Computed values

At the r²SCAN level, B2 CdAu shows an atomic volume of 18.8 A^3/atom. As measured, it has a volume of 18.30 Å³/atom (diffraction).
At the r²SCAN level, NbPS [Immm] shows a density ρ of 5.28 g/cm^3, an energy above the lowest-energy combination of other phases of 42 meV per atom, a cohesion energy of 5.22 eV/atom and a density of states at the Fermi level of 0.46 per eV per atom. Experiment gives it a density of 5.29 g/cm³ (powder).